Computed values

B2 InPd, (001)-plane biaxial strain: +2% / DFT (PBE) / density of states within about 0.2 eV of the Fermi energy 0.394 states/eV per atom / total energy per atom referenced to zero strain 3.735 meV atom⁻¹ / mean in-plane stress σ$_{∥}$ (positive = tensile) 1.896 GPa
alpha-BeO, (0001)-plane biaxial strain: -0.5% / DFT (PBEsol) / strain along the (0001) plane normal 0.185 %
Ti$_{3}$TaSi$_{3}$Ge (No. 25), (001)-plane biaxial strain: +2.4% / r2SCAN meta-GGA / density of states within about 0.2 eV of the Fermi energy 0.538 states/eV per atom
TiGe (P63/mmc), started as NiAs type / r2SCAN meta-GGA / volume 17.9 Å^3/atom
SnHfS$_{2}$Te$_{2}$, freestanding sheet, uniaxially strained in-plane by +3%, normal to a shortest lattice vector, remaining dimensions unchanged / RPBE (remark: doubtful) / E$_{vac}$ − E$_{F}$ 5.35 eV
InP, (001)-plane biaxial strain: -2% / Vashishta (force field) / total energy per atom referenced to zero strain 6.226 meV atom⁻¹ / mean in-plane stress σ$_{∥}$ (positive = tensile) -1.997 GPa
InMn$_{2}$CuTe$_{4}$ (No. 121) / HSE06 hybrid DFT / theoretical VBM–CBM gap 1.74 eV
simple cubic Sb / r2SCAN+D4 (remark: doubtful) / density of states within about 0.4 eV of the Fermi energy 0.452 states/eV per atom
SiO2 (P6422), +1.6% biaxial strain in the (0001) plane, other dimensions held / Vashishta (force field) (remark: without LO-TO splitting) / highest Γ-point phonon frequency 550 cm^-1; vs expt.: unstrained SiO2 (P42/mnm): highest zone-centre phonon 966.2 cm⁻¹ (Raman)
MgAl (R-3m), -3% uniaxial strain along [1-100], other dimensions held / DFT (PBEsol) / average nearest-neighbor distance 2.941 Å / distance from magnesium to the closest atom in its first coordination shell 2.941 Å / first-shell Mg bond distance (max.) 3.035 Å
Al5InN6 (C2/m) / PET-MAD-S 1.6 (machine-learned potential) / formation enthalpy -1.13 eV per atom
MoZrHfSe$_{6}$, freestanding sheet / HSE06 hybrid DFT (remark: doubtful: this k-mesh is coarse for a metal) / E$_{vac}$ − E$_{F}$ 5.85 eV
ordered Ba$_{0.5}$Ca$_{0.5}$Mg$_{2}$P$_{2}$ (No. 10), (100)-plane biaxial strain: +1% / r2SCAN meta-GGA / volume 23.7 Å^3/atom
WTaSe$_{4}$ (No. 59), -1% [001] uniaxial strain / PBE+D3(BJ) / first-shell Se bond distance (max.) 2.586 Å / mean lateral strain ε$_{lat}$ 0.181 %
GeSiN2 (R3m), +2% biaxial strain in the (0001) plane / DFT-LDA / total energy per atom referenced to zero strain 13.75 meV atom⁻¹ / mean in-plane stress σ$_{∥}$ (positive = tensile) 8.174 GPa
W$_{3}$GeSi$_{5}$ (No. 8), -1.5% [010] uniaxial strain / DFT-LDA (remark: doubtful) / density of states within about 0.2 eV of the Fermi energy 0.098 states/eV per atom
Hg$_{6}$SeTe$_{5}$ (No. 164) / DFT (PBEsol) / density of states within about 0.4 eV of the Fermi energy 0.460 states/eV per atom
HfSiO$_{4}$ (No. 187), (10-10)-plane biaxial strain: +2% / r2SCAN+D3(BJ)-ATM / total energy per atom referenced to zero strain 6.775 meV atom⁻¹ / mean in-plane stress σ$_{∥}$ (positive = tensile) 2.416 GPa
Cr$_{2}$OSCl$_{2}$ (No. 25) / DFT-LDA / formation enthalpy -1.26 eV per atom
SnC$_{3}$O$_{8}$ (No. 156) / r2SCAN meta-GGA / volume 16.7 Å^3/atom
ordered Mg$_{0.75}$Cd$_{0.25}$O (No. 221), (110)-plane biaxial strain: +2%, cell clamped out of plane / rev-vdW-DF2 / total energy per atom referenced to zero strain 8.790 meV atom⁻¹ / mean in-plane stress σ$_{∥}$ (positive = tensile) 6.580 GPa
Ta3Nb2VN6 (Pm), -2% biaxial strain in the (100) plane / PET-OMat-S (machine-learned potential) / total energy per atom referenced to zero strain 18.22 meV atom⁻¹ / mean in-plane stress σ$_{∥}$ (positive = tensile) -14.25 GPa
Ga$_{4}$ScYN$_{6}$ (No. 8), (100)-plane biaxial strain: +0.8% / DFT (PBEsol) / volume 12.8 Å^3/atom
GaAlO3 (Cm), +2.25% biaxial strain in the (001) plane, other dimensions held / MACE-MPA-0 (machine-learned potential) / total energy per atom referenced to zero strain 12.64 meV atom⁻¹ / mean in-plane stress σ$_{∥}$ (positive = tensile) 8.368 GPa
ordered Ge$_{0.75}$Si$_{0.25}$ (No. 115) / SevenNet-0 (machine-learned potential) / B$_{0}$ 59 GPa
NiTiSi$_{2}$ (No. 123), (010)-plane biaxial strain: +1.5% / DFT (PBEsol) / unit-cell parameter c 3.547 Å / density 5.378 g/cm^3 / average nearest-neighbor distance 2.559 Å / distance from nickel to the closest atom in its first coordination shell 2.559 Å / first-shell Ni bond distance (max.) 2.662 Å
TiHf$_{2}$SiO$_{8}$ (No. 119), +1.2% [110] uniaxial strain / PET-OMat-S (machine-learned potential) / volume 11.7 Å^3/atom
Ta$_{2}$O$_{5}$ (No. 25) / r2SCAN meta-GGA / cell parameter a 3.839 Å / lattice parameter b 7.335 Å / unit-cell parameter c 6.198 Å / density 8.409 g/cm^3 / average nearest-neighbor distance 1.937 Å / distance from tantalum to the closest atom in its first coordination shell 1.920 Å; vs expt.: Ta2O5 (phase not stated): density 8.2 g/cm³ (printed as specific gravity)
PtIrMo$_{5}$Nb (No. 25) / r2SCAN meta-GGA / volume 15.7 Å^3/atom
ordered Sn$_{0.5}$Ge$_{0.5}$C$_{7}$ (No. 115) / PBE0@PBE / theoretical E$_{g}$ (direct) 3.561 eV
orthorhombic ZnGeN$_{2}$ / PET-OMAD-S (machine-learned potential) / volume 11.3 Å^3/atom; vs expt.: volume 11.40 Å³/atom (diffraction)
beta-Na$_{3}$SbS$_{4}$ / revTPSS (remark: doubtful: it includes the strain energy of another functional's geometry) / formation enthalpy -0.84 eV per atom